Simulation summary

According to Stillinger-Weber (force field), Cd3Hg3S2Te4 (space group P3m1, no. 156) has a volume of 30.6 Å³/atom. At the PBEsol level, YZrTaO6 (space group P-31c, no. 163) shows a volume of 13.1 Å³/atom. According to PBEsol, MnPt3Ni4 (space group P4/mmm, no. 123) ((001) in-plane biaxial strain of -0.5%) (remark: not the ground state) has a volume of 12.5 Å³/atom. At the r²SCAN level, Ac2HfN2S2 (space group I4/mmm) (+1.5% uniaxial strain along [001]) shows a volume of 20.4 Å³/atom. At the rVV10 level, C20H28I2O4 (space group P2_1/c, no. 14) (remark: doubtful) shows a volume of 10.0 Å³/atom. At the HSE06 level, Ag2Al3 (space group P-3m1) shows a volume of 17.9 Å³/atom. According to PBEsol, layered lithium chromium oxide (space group R-3m, no. 166) (AFM, alternating (10-11) planes) has a volume of 8.5 Å³/atom. In the lab, LiCrO2 (R-3m) shows a volume of 8.76 Å³/atom (diffraction). According to HISS+SOC, Zr2PtNi3Si4 (space group P-4m2, no. 115) has a volume of 13.8 Å³/atom.